Computed values

SnCa3Te4 (space group R-3m) by r²SCAN+rVV10 => enthalpy of formation -1.49 eV/atom
Cu3SbSe4 (space group I-42m) by r²SCAN => enthalpy of formation -0.24 eV/atom; vs experiment: formation enthalpy = -178 kJ/mol, or -0.231 eV per atom (at 298 K, by electromotive force measurements)
Sn3RaO4 (space group P-62c) by r²SCAN => enthalpy of formation -1.82 eV/atom
NiVAs (space group Pnma) by r²SCAN => enthalpy of formation -0.51 eV/atom
CoFe2B2 (space group P4/mbm) by r²SCAN => enthalpy of formation -0.24 eV/atom
Be2Sc (space group P6/mmm), no spin by r²SCAN+rVV10 => enthalpy of formation -0.06 eV/atom
Bi2PtCa3 (space group Pnma) by r²SCAN => enthalpy of formation -1.00 eV/atom
ordered inverse spinel zinc orthotitanate by r²SCANh => enthalpy of formation -2.40 eV/atom; vs experiment: formation enthalpy = -2.4427 eV/atom (tetragonal, 298 K)
CeHf3O8 (space group P1) by r²SCAN => enthalpy of formation -3.72 eV/atom
Bi3SbTe6 (space group R3m) by HSE06 => enthalpy of formation -0.22 eV/atom
Er2CuGe4O12 (space group P-1) by r²SCAN => enthalpy of formation -2.29 eV/atom
TcGa20Sc11O48 (space group F222) by r²SCAN => enthalpy of formation -2.60 eV/atom
pseudobrookite cobalt dititanate by r²SCAN+rVV10 => enthalpy of formation -2.83 eV/atom
Cd16OSe15 (space group I-43m), no spin by r²SCAN => enthalpy of formation -0.78 eV/atom
HgP2 (space group P43212) by r²SCAN => enthalpy of formation -0.01 eV/atom
Al7La2 (space group P-3m1) by r²SCAN => enthalpy of formation -0.40 eV/atom